crystal & space group & case & experimental value & method & remark & result \\
\hline
AlCdS$_2$F & P4/mmm, #123 & constrained to the PbAlS$_2$F lattice & - & DFT-LDA & - & bulk modulus 72 GPa \\
BiSn intermetallic & Fm$\bar{3}$m, #225 & +1% [110] uniaxial strain & - & DFT (PBE) & doubtful: the k-mesh, or the interpolation on it, may be too coarse & density of states within about 0.2 eV of the Fermi level 0.623 states/eV per atom; mean Fermi velocity 12.51 10⁵ m/s \\
Ag2Se & Fm-3m & -1.2% biaxial strain in the (001) plane & - & DFT (PBEsol) & - & energy relative to the unstrained cell 0.213 meV/atom; mean in-plane stress, positive in tension -0.182 GPa \\
InAlPAs & R3m & +1% biaxial strain in the (0001) plane & - & DFT (PBEsol) & - & computed smallest direct gap 0.729 eV \\
W$_2$SeO$_9$ & P4/mmm, #123 & constrained to the W$_2$MoO$_9$ lattice & - & DFT (PBE) & - & mean distance to the nearest neighbour 1.912 Å; mean distance from the Se site to its 6 nearest neighbours 1.910 Å \\
lanthanum cobalt boride (LaCo$_2$B$_2$) & I4/mmm, #139 & (001) biaxial strain, ε = +1.6% & - & SevenNet-0 (machine-learned potential) & - & volume 13.4 Å³/atom \\
zinc-blende SiGe & - & under 2 GPa pressure & - & Tersoff (force field) & - & enthalpy relative to the wurtzite structure 0.000 meV/atom \\
vanadium aluminum oxide (VAlO$_3$) & R32, #155 & uniaxially strained by +3% along [11$\bar{2}$0], zero transverse strain & - & DFT (PBEsol) & - & mean distance to the nearest neighbour 1.930 Å; shortest distance from V to its first shell of neighbours 1.967 Å; longest distance from V to its first shell of neighbours 2.088 Å \\
Y2WO6 & Cmce & - & - & r2SCAN meta-GGA & doubtful & mean electron effective mass 0.47 m_e \\
fcc Cr & - & - & - & SevenNet-0 (machine-learned potential) & doubtful: the cell is unstable against strain in DFT & elastic constant C11 116.4 GPa; elastic constant C12 174.2 GPa; elastic constant C44 -12.94 GPa \\
TiRuCoNi intermetallic & F$\bar{4}$3m, #216 & - & - & PET-OMat-S (machine-learned potential) & - & elastic constant C11 177.4 GPa; elastic constant C12 185.8 GPa; elastic constant C44 102.6 GPa \\
cadmium zinc selenide (CdZn$_5$Se$_6$) & P3m1, #156 & - & CdZn5Se6 (alloy, F-43m): band gap = 2.43 eV (295 K, free-exciton photoluminescence) & HSE06@PBE & - & computed band gap 1.88 eV \\